First-principles data

- UAs (Pm-3m): HSE06 hybrid DFT volume 22.0 Å³/atom; vs experimental value: UAs (Fm-3m): volume = 23.96 Å³/atom (diffraction)
- SnCd5Se3TeS2 (Cm): GGA-PBEsol volume 22.6 Å³/atom
- intermetallic Hf5TaAg2 (P-4m2, no. 115), +1.2% uniaxial strain along [001]: PET-MAD-S 1.6 (machine-learned potential) volume 19.9 Å³/atom
- Cs4K2SbP (P-6m2): PET-OMAD-S+D3(BJ) (machine-learned potential) volume 40.5 Å³/atom
- Cu2CdSiS3Se (Cm, no. 8): MACE-MPA-0 (machine-learned potential) volume 20.5 Å³/atom
- ordered Cd0.625Zn0.375Se0.75Te0.25 (R3m, no. 160): r2SCAN+D3(BJ) volume 27.5 Å³/atom
- trichromium silicide (Cr3Si) (Pm-3n, no. 223), +3% biaxial strain in the (001) plane: GGA-PBEsol volume 11.7 Å³/atom; vs experimental value: unstrained Cr3Si (Pm-3n): volume = 11.81 Å³/atom (diffraction)
- CuRh2Se4 (Fd-3m): GGA-PBEsol volume 19.1 Å³/atom
- ordered CrGaSe0.5S2.5 (Cm, no. 8), spins ferromagnetic: rev-vdW-DF2 volume 19.7 Å³/atom
- Cu2MnZrS4 (Fmm2): r2SCAN meta-GGA volume 20.3 Å³/atom
- SrAu2Ga2 (P4/nmm), at 3 GPa: DFT-LDA volume 19.8 Å³/atom
- Pd3In (Pm-3m): GGA-PBEsol volume 15.7 Å³/atom
- LiGaGeSe4 (I-4, no. 82): r2SCANh volume 24.8 Å³/atom
- Ba2ScTaO6 (barium scandium tantalum oxide) (Pmm2, no. 25): GGA-PBEsol volume 13.8 Å³/atom
- Pt5PdGe3 (platinum palladium germanide) (Amm2, no. 38): r2SCAN meta-GGA volume 15.4 Å³/atom
- intermetallic LaCoZn (P-62m, no. 189): GGA-PBEsol volume 18.3 Å³/atom
- SrNi2Ge2 (I4/mmm): rVV10 volume 18.5 Å³/atom
- CsKMoOF5 (Imm2, no. 44): GGA-PBEsol volume 19.3 Å³/atom
- anti-rutile dititanium nitride, -4.5% uniaxial strain along [001]: HSE06 hybrid DFT volume 11.8 Å³/atom; vs experimental value: unstrained Ti2N (P42/mnm): volume = 12.37 Å³/atom (diffraction)
- ordered In0.2Ga0.2Al0.6P (R3m, no. 160), +3.6% biaxial strain in the (0001) plane: SCAN volume 22.5 Å³/atom
- Pb4H6Cl10Si4 (P-1, no. 2), at 3 GPa: PET-MAD-S 1.6+D3(BJ) (machine-learned potential) volume 20.5 Å³/atom
- intermetallic CoPtCu5 (R3m, no. 160), -2.4% biaxial strain in the (0001) plane: r2SCAN meta-GGA volume 11.8 Å³/atom
- intermetallic NbCoCu4 (F-43m, no. 216), -1.5% biaxial strain in the (001) plane: r2SCAN meta-GGA volume 12.1 Å³/atom
- C16H8Br2As2O2 (P21/c, no. 14): MACE-MPA-0+D3(BJ) (machine-learned potential) (remark: doubtful: the cells may differ in a second way, such as a distortion that only some of them made, so their differences needn't come from the stated change) volume 13.6 Å³/atom
- wolframite-type ScTaO4 (P2/c), -2.4% uniaxial strain along [010]: PET-MAD-S 1.6 (machine-learned potential) volume 11.5 Å³/atom
- intermetallic NbWPtCu (Pmm2, no. 25): PET-OMat-S (machine-learned potential) volume 15.4 Å³/atom
- CsK2MnSe4 (cesium potassium manganese selenide) (I-42m, no. 121): HSE06 hybrid DFT volume 37.9 Å³/atom
- Al2W2O7 (C2/m): MACE-MPA-0 (machine-learned potential) (remark: doubtful: it relaxed to a cell whose proportions differ from the given one's by over 8%) volume 12.0 Å³/atom
- lithium hexafluorohafnate (Li2HfF6) (P-31m, no. 162): SCAN+rVV10 volume 10.5 Å³/atom; vs experimental value: volume = 11.06 Å³/atom (293 K, diffraction)
- DyCo3B2 (dysprosium cobalt boride) (P6/mmm, no. 191): GGA-PBEsol volume 10.4 Å³/atom; vs experimental value: volume = 11.13 Å³/atom (diffraction)
- SnClF3 (Cmcm, no. 63), at 3 GPa: MACE-MPA-0+D3(BJ) (machine-learned potential) volume 17.6 Å³/atom
- Mg4Pt2PdAu (R-3m): PET-OMat-S (machine-learned potential) volume 16.4 Å³/atom